Calculated properties

With GGA-PBEsol, we obtain for cubic Ba2O6SrW [No. 225] (lattice fixed to that of Ba2CaWO6) (remark: without LO-TO splitting) a highest zone-center phonon of 915 cm-1. Calculations on hexagonal Al3Ge2PdZr3 [No. 189] with GGA-PBEsol yield a density of states within about 0.2 eV of the Fermi level of 0.706 states/eV per atom, a shear modulus (Hill average) of 50.34 GPa, a Young's modulus (Hill average) of 134.1 GPa, an elastic constant C11 of 171.7 GPa, an elastic constant C12 of 104.6 GPa and an elastic constant C13 of 112.1 GPa. Calculations on alpha-BMo ((100)-plane biaxial strain: -0.8%) with HSE06 hybrid DFT yield a lowest optical phonon at the zone centre (negative if imaginary) of 173.3 cm⁻¹. With MACE-MPA-0 (machine-learned potential), we obtain for tetragonal CuPt3 [No. 139] (lattice fixed to that of Co3Cu) (remark: without LO-TO splitting) a highest zone-center phonon of 350 cm-1. Calculations on Hf2RhAu3 [P4mm] (+1% uniaxial strain along [110]) with HSE06 hybrid DFT yield a volume of 18 Å³/atom. Calculations on monoclinic Ga2In2PSb3 [No. 8] (under 1.5 GPa pressure) with SevenNet-l3i5 (machine-learned potential) (remark: without LO-TO splitting) yield a highest zone-center phonon of 334 cm-1. Calculations on orthorhombic GaLa3Mg2 [No. 65] with SG4 yield a formation energy of -0.3 eV/atom. With SCAN, we obtain for tetragonal CoFeNi2 [No. 123] ((001)-plane biaxial strain: -1%) a density of states within about 0.2 eV of the Fermi level of 0.500 states/eV per atom, a mean Fermi velocity of 4.559 10⁵ m/s, a spin polarisation near the Fermi level of -44.23 % and a largest spin moment on one atom of 2.982 μB. With HSE06 hybrid DFT, we obtain for Mg3PdGa2Al3 [P-62m] a calculated band gap of 0.0 eV. With r2SCAN meta-GGA, we obtain for InGaBAs3 [Imm2] (remark: doubtful: the gap is so narrow that the bands may be inverted) a hole mass (harmonic mean over directions) of 0.095 m_e. With DFT-LDA, we obtain for Ag3AuC4N4S4 [Pm] (remark: doubtful: it includes the strain energy of another functional's geometry) an energy of mixing from AgCNS and AuCNS in the Pnnm structure of 6.705 meV/atom. With r2SCAN+SOC, we obtain for cubic HgTe [No. 216] ((001)-plane biaxial strain: -3%) a volume of 35 Å³/atom. Measurements on unstrained HgTe (F-43m) find a volume of 33.70 Å³/atom (diffraction). Calculations on trigonal C4Sn3Ti [No. 156] with PET-MAD-S 1.6 (machine-learned potential) yield a lowest optical phonon at the zone centre (negative if imaginary) of 73.88 cm⁻¹. With N12-SX, we obtain for Cd2Hg2SSe3 [P3m1] a calculated band gap of 0.6 eV. Calculations on trigonal Ca2DyO3 [No. 164] with MACE-MPA-0 (machine-learned potential) yield an elastic constant C44 of 66.26 GPa, a Poisson's ratio (Hill average) of 0.232, a longitudinal speed of sound in a polycrystal of 5.993 km/s, a transverse speed of sound in a polycrystal of 3.542 km/s and an elastic Debye temperature of 479.1 K. Calculations on tetragonal IrSi2 [No. 140] with PET-OMat-S (machine-learned potential) yield a shear modulus (Hill average) of 72.67 GPa, a Young's modulus (Hill average) of 194.2 GPa, an elastic constant C11 of 342.0 GPa, an elastic constant C12 of 144.1 GPa, an elastic constant C13 of 91.54 GPa and an elastic constant C33 of 444.8 GPa. Calculations on cubic Mg2NiPd [No. 225] with MS2 yield a formation energy of -0.4 eV/atom. Calculations on PtPdNi2Si2 [P4mm] with MACE-MPA-0 (machine-learned potential) (remark: without LO-TO splitting) yield a highest zone-center phonon of 423 cm-1. Calculations on rhombohedral AsBeCu [No. 166] with PET-OMAD-S (machine-learned potential) yield a lowest optical phonon at the zone centre (negative if imaginary) of -31.06 cm⁻¹. Calculations on tetragonal CuIn3P2S2 [No. 115] with HSE12 yield a calculated band gap of 1.4 eV. Calculations on tetragonal Bi2OPb4 [No. 139] with r2SCAN meta-GGA yield a lowest optical phonon at the zone centre (negative if imaginary) of -131.9 cm⁻¹. Calculations on Ca3AsFBr2 [P4/mmm] with TM yield a volume of 27 Å³/atom. With GGA-PBEsol, we obtain for CuIn3Sb2S2 [P-4m2] a formation energy of -0.2 eV/atom. Calculations on cubic LiPbRhTi [No. 216] with DD-RSH-CAM yield a calculated smallest direct gap of 1.814 eV.